TaAlB4 (Pmmm) by LAK => E_form -0.29 eV atom⁻¹
orthorhombic ordered Sn₀.₂₅Ge₀.₂₅Si₀.₅O₂ (#44), (010) plane strained biaxially by -2% by GGA-PBEsol => average electron effective mass 0.34 m_0
tetragonal CaCdBe₆S₈ (#111) by GGA-PBE => average volume per atom 17.7 Å³ per atom
vacancy-ordered double perovskite Cs₂PtI₆ by r²SCAN => lattice constant a 11.57 Å, theoretical density 5.246 g/cc, mean NN distance 3.011 Å, shortest Cs–X distance (X in the first shell) 4.094 Å, largest Cs–ligand distance in the first coordination shell 4.094 Å; vs experiment: a = 11.361 Å (diffraction)
monoclinic AlBNP (#8), under uniaxial strain of +1% in the [001] direction by revPBE => DOS within ~0.2 eV of E_F 0.131 states/eV per atom, strain-induced change in total energy 0.776 meV per atom, uniaxial tensile stress (negative in compression) 2.144 GPa
orthorhombic VRe₃ (#65) by GGA-PBEsol => theoretical density 17.80 g/cc, mean NN distance 2.587 Å, lattice constant a 3.021 Å, cell parameter along the b axis 4.380 Å, c 8.595 Å, first-shell ⟨d⟩ at the Re site 2.787 Å
orthorhombic Fe₂CoPd₂Ni (#38), under uniaxial strain of +3% in the [010] direction by GGA-PBEsol => net magnetization 1.50 Bohr magnetons per atom
orthorhombic ZnIn₂Se₄ (#42) by PBEsol+U => computed band gap E_g 0.85 eV; vs experiment: ZnIn2Se4 (phase not stated): band gap 1.82 eV (single crystal, photoelectric measurements)
hexagonal Be₃In (#187) by GGA-PBEsol (remark: doubtful: the cell is unstable against strain in DFT) => C11 62.52 GPa, C12 144.2 GPa, C13 48.40 GPa, C33 127.8 GPa, C44 -88.07 GPa
AgAl5S8 (F-43m), at 12 GPa by HSE => computed band gap E_g 2.53 eV
hexagonal LaNi₅Sn (#194) by GGA-PBE => lattice constant a 4.942 Å, c 19.86 Å; vs experiment: a = 4.971, c = 19.99 Å (CeNi5Sn type)
orthorhombic ordered Sn₀.₅Si₀.₅O₂ (#30), sheared by +2.25% between the [001] and [010] axes by PBE0 => computed band gap E_g 4.54 eV
ordered Zr₀.₅Ti₀.₅PCl, nanosheet, both in-plane lattice constants changed by +1% by GGA-PBEsol (remark: doubtful) => work function φ 5.53 eV
tetragonal RuCoNiSi₆ (#107) by PET-OMat-S (machine-learned potential) => C44 65.87 GPa, Poisson's ratio (Voigt–Reuss–Hill average) 0.362, longitudinal sound velocity v_l (polycrystalline) 6.367 km/s, transverse elastic wave velocity in the polycrystal 2.962 km/s, θ_D^el 414.2 K
monoclinic ordered In₁.₅Al₀.₅BN₃ (#8) by r²SCAN => average electron effective mass 0.23 m_0
rhombohedral Ti₂Zr₂MoC₅ (#160), (0001) plane strained biaxially by +3% by GGA-PBEsol => strain perpendicular to the (0001) plane -1.967 %
rhombohedral Co₂Cu₃ (#166), (0001) plane strained biaxially by +1% by GGA-PBE => strain perpendicular to the (0001) plane -0.608 %
hexagonal WSTe (#187), (0001) plane strained biaxially by -1.2% by PET-MAD-S 1.6+D3(BJ) (machine-learned potential) => average volume per atom 20.8 Å³ per atom
GaTiO3 (Pm-3m) by GGA-PBE => E_form -1.92 eV atom⁻¹
VNI, nanosheet by GGA-PBEsol => DOS within ~0.2 eV of E_F 0.751 states/eV per atom
alpha-quartz SiO₂ by BKS (force field) => average volume per atom 12.7 Å³ per atom; vs experiment: volume 12.55 Å³/atom (diffraction)
orthorhombic ordered Sn₀.₅Ge₀.₅O₂ (#65) by r²SCAN => average volume per atom 10.7 Å³ per atom
GeC7 (P-43m) by HSEsol => computed smallest direct gap 3.455 eV
orthorhombic Ag₁₂Sn₃Sb (#25), under uniaxial strain of -1.5% in the [100] direction by r²SCAN => strain-induced change in total energy 1.092 meV per atom, uniaxial tensile stress (negative in compression) -1.260 GPa